First-principles data

Crystal  Symmetry  Case  Theory  Remark  Result  measured
M-YTaO4  C2/c, monoclinic  -  MACE-MPA-0+D3(BJ) (machine-learned potential)  -  enthalpy of formation -3.48 eV atom⁻¹  formation enthalpy -2067 kJ/mol, or -3.571 eV/atom (powder, 298 K, oxide melt solution calorimetry)
ordered CdSe0.5S0.5  P-4m2, tetragonal  biaxial ε_∥ = +0.75%, (001) plane  Stillinger-Weber (force field)  without LO-TO splitting  ω_max(Γ) 367 cm-1  -
Mg2SnCdS4  P4/mmm, tetragonal  -  DFT (PBEsol)  -  DOS within ~0.2 eV of E_F 0.082 states/eV per atom  -
ordered Hf0.5Zr0.5O2  P-4m2, tetragonal  [001] axis strained by +2.4%, remaining dimensions unchanged  HSE06@PBE  -  computed VBM–CBM gap 6.36 eV  -
In3GaP3Sb  Pm  -0.5% uniaxial strain along [010]  hybrid DFT (HSE06)  doubtful: the step to a band edge, which was taken from another method's bands, may not hold here  computed VBM–CBM gap 0.00 eV  -
Ba2TiPbO6  Fm-3m, cubic  -  DFT (PBE)  -  minimum optical phonon frequency ω_min at the Γ point (imaginary modes negative) 35.15 cm-1  -
Pt5InP  P4/mmm  -  DFT (PBEsol)  -  computed VBM–CBM gap 0.00 eV  -
In3PBi2  P3m1, trigonal  -  PET-OMat-S (machine-learned potential)  -  Voigt–Reuss–Hill shear modulus 15.73 GPa; modulus of elasticity (Hill average) 40.86 GPa; stiffness matrix element C11 57.95 GPa; stiffness matrix element C12 23.99 GPa; stiffness matrix element C13 18.02 GPa; stiffness matrix element C33 68.72 GPa  -